{"compound": "GeSiO4", "space_group": "Cmmm", "method": "HSE06 hybrid DFT", "calculated band gap [eV]": 5.1}
{"compound": "GaSb (gallium antimonide)", "system": "+3% (001) biaxial strain", "method": "DFT (PBEsol)", "mass per unit volume [g/cm3]": 5.416, "average nearest-neighbor distance [Å]": 2.674, "minimum first-shell coordination distance d_min of Ga [Å]": 2.674, "maximum distance from Ga to its first-shell neighbors [Å]": 2.674, "lattice strain Δd/d0 of the (001) planes [%]": -2.917, "experimental value": "unstrained GaSb (sphalerite, F-43m): density = 5.619 g/cm³"}
{"compound": "InAs (indium arsenide)", "method": "PBEsol+D3", "average volume per atom [A^3/atom]": 28, "experimental value": "volume = 27.79 Å³/atom (diffraction)"}
{"compound": "orthorhombic TaRuO4", "space_group": "Cmmm, no. 65", "method": "SCAN", "magnetic moment per atom [μB per atom]": 0.2}
{"compound": "Tl2HCl", "space_group": "P4/mbm", "method": "PET-OMAD-S (machine-learned potential)", "average volume per atom [A^3/atom]": 23}
{"compound": "MgAl2S4", "system": "sheet", "method": "rev-vdW-DF2", "calculated lowest direct bandgap [eV]": 2.077}
{"compound": "cubic Ag7Li", "space_group": "Fm-3m, no. 225", "system": "at the lattice parameters of LiPt7", "method": "GFN1-xTB (tight binding)", "bulk modulus B0 [GPa]": 224}
{"compound": "tetragonal CdPbTe2", "space_group": "P-4m2, no. 115", "method": "LAK", "calculated band gap [eV]": 0.9}
{"compound": "trigonal Nb2BiPS4", "space_group": "P-3m1, no. 164", "method": "DFT (PBE)", "density of states within about 0.2 eV of the Fermi energy [states/eV per atom]": 0.311}
{"compound": "trigonal InBNAs", "space_group": "P3m1, no. 156", "method": "DFT (PBE)", "average volume per atom [A^3/atom]": 15}
{"compound": "LuYZrTa", "space_group": "Pmm2", "method": "DFT (PBEsol)", "density of states within about 0.2 eV of the Fermi energy [states/eV per atom]": 0.973, "avg. Fermi velocity vF [10⁵ m/s]": 2.534}
{"compound": "rock-salt SnTe", "space_group": "Fm-3m", "system": "+2% biaxial strain in the (001) plane", "method": "DFT (PBE)", "average volume per atom [A^3/atom]": 35, "experimental value": "unstrained SnTe (Fm-3m): volume = 31.45 Å³/atom (diffraction)"}
{"compound": "monoclinic InCu2ScO4", "space_group": "C2/m, no. 12", "system": "uniaxial [001] strain of +3%", "method": "DFT (PBEsol)", "remark": "doubtful", "average electronic part of the relative permittivity": 5.708, "static refractive index n(0) averaged over directions": 2.389}
{"compound": "hexagonal W3Ta2CN4", "space_group": "P-6m2, no. 187", "method": "DFT (PBEsol)", "remark": "without LO-TO splitting", "highest optical phonon frequency at Γ [cm-1]": 711}
{"compound": "hexagonal TlGeN2", "space_group": "P63/mmc, no. 194", "system": "P = 3 GPa", "method": "DFT (PBEsol)", "calculated band gap [eV]": 0.0}
{"compound": "orthorhombic ZnCdSeTe", "space_group": "Pmm2, no. 25", "system": "+2% (001) biaxial strain", "method": "rev-vdW-DF2", "average volume per atom [A^3/atom]": 30}